LiWCl6 (R3): calculated and measured properties

Volume
- calculated, DFT (r2SCAN): 25.03 Å³/atom
- lab: 24.23 Å³/atom (293 K, diffraction)